First-principles data

We ran hybrid DFT (HSE06) on La3Zn2Sn2 (No. 71) and found that its density of states within about 0.4 eV of the Fermi level is 0.647 states/eV per atom.

When ferberite (FeWO4) (P2/c) is calculated with BEEF-vdW, the density of states within about 0.4 eV of the Fermi level is 0.455 states/eV per atom, the spin polarisation near the Fermi level is -99.92 % and the largest spin moment on one atom is 3.585 μB. When it is measured, the ordered moment is 4.75 μB (for Fe, at 30 K, by neutron diffraction, on a powder).

When the (100) surface of Ag2CdSiTe4 (I-42m) (6.3 Å film) is calculated with DFT-PBEsol, the surface energy is 0.22 J/m2.

When Nb4Sn3 (No. 139) is calculated with rev-vdW-DF2 (remark: doubtful: it includes the strain energy of another functional's geometry), the energy of formation is -0.02 eV/atom.